With DFT-HSE06, we obtain for rubidium lithium mercury telluride (RbLiHgTe2) (I-4m2) a theoretical band gap of 1.36 eV.
With DFT-HSE06, we obtain for Nb2WMo intermetallic (Fm-3m) a theoretical band gap of 0.00 eV.
Calculations on CdSiN2 (I-42d) (under biaxial strain of -2.25% in the (001) plane, other dimensions fixed) with DFT-HSE06 yield a theoretical band gap of 3.30 eV.
With optB88-vdW, we obtain for AuSn2In (I-4m2) a theoretical band gap of 0.00 eV.
Calculations on Ti2CO (I41/amd) with DFT-r2SCAN yield a theoretical band gap of 0.00 eV.
Calculations on niobium oxide (NbO) (Pm-3m) (at a pressure of 7.5 GPa) with DFT-PBEsol yield a theoretical band gap of 0.00 eV. In experiments on NbO (NaCl type, Pm-3m) at ambient pressure, the band gap is 0 eV (a metal, no gap).
Calculations on SrZrPt2 intermetallic (P4/mmm) with DFT-HSE06 yield a theoretical band gap of 0.00 eV.
With DFT-HSE06, we obtain for Ti6Nb2MoNi3 (Cmmm) a theoretical band gap of 0.00 eV.
With r2SCAN+SOC, we obtain for NbPdCu4 (F-43m) a theoretical band gap of 0.00 eV.
Calculations on V5Ni (Cmmm) (at 6 GPa) with DFT (LDA) yield a theoretical band gap of 0.00 eV.
Calculations on Sr3In2O5Se (P4/mmm) with DFT-HSE06 yield a theoretical band gap of 1.83 eV.
With HISS+SOC, we obtain for chalcopyrite CdGeAs2 (at a pressure of 2 GPa) a theoretical band gap of 1.04 eV. Experiment gives CdGeAs2 (I-42d) at ambient pressure a band gap of 0.57 eV.
Calculations on scandium zinc indium oxide (ScZn3InO6) (R3m) (at a pressure of 4 GPa) with HSE12s+SOC yield a theoretical band gap of 3.53 eV.
With GW (G₀W₀@r2SCAN), we obtain for Sr3Be3Sb2AsH3 (R3) a theoretical band gap of 2.31 eV.
With DFT-HSE06, we obtain for chalcostibite CuSbS2 (Pnma) (ε_biax = -1% in the (001) plane) a theoretical band gap of 1.68 eV. Measurements on unstrained CuSbS2 (Pnma) find a band gap of 1.5 eV (approximate).
Calculations on MnBiSbO6 (P312) with PBEsol+DMFT yield a theoretical band gap of 1.46 eV.